At the r²SCAN level, orthorhombic Cd1 Na2 Sb2 Sr1 (Pmc2$_1$, No. 26) shows a volume of 29.6 Å^3/atom.
According to r2SCAN+U, cubic Ce1 Np1 O4 (Fd$\bar{3}$m, No. 227) has a volume of 13.3 Å^3/atom.
At the r²SCAN level, orthorhombic Cd1 Mn1 S2 (Pna2$_1$, No. 33) shows a volume of 23.3 Å^3/atom.
According to r2SCAN+rVV10, V3O2(PO4) (P-1) has a volume of 10.1 Å^3/atom.
According to GGA-PBE, tetragonal Eu3 O5 Si1 (I4/mcm, No. 140) has a volume of 14.2 Å^3/atom.
According to r²SCAN, tetragonal Cu2 Ir3 Mn1 Pt2 (P4/mmm, No. 123) has a volume of 13.8 Å^3/atom.
According to GGA-PBE, orthorhombic zirconium oxide sulfide (Pnma, No. 62) has a volume of 14.9 Å^3/atom. In experiments on ZrOS (P213), the volume is 15.40 Å³/atom (diffraction).
At the r2SCAN+rVV10 level, CdGeSeBr2 (Cmc21) shows a volume of 27.4 Å^3/atom.
At the r2SCAN+rVV10 level, tetragonal Bi1 O2 Tl1 (I$\bar{4}$, No. 82) shows a volume of 19.2 Å^3/atom.
At the r²SCAN level, orthorhombic Ac2 Cu2 O5 (Pbam, No. 55) shows a volume of 13.4 Å^3/atom.
According to r2SCAN+U, CuVF8 (P21) has a volume of 13.0 Å^3/atom.
At the r²SCAN level, rhombohedral Ag1 Al1 Be3 O5 (R3m, No. 160) shows a volume of 8.4 Å^3/atom.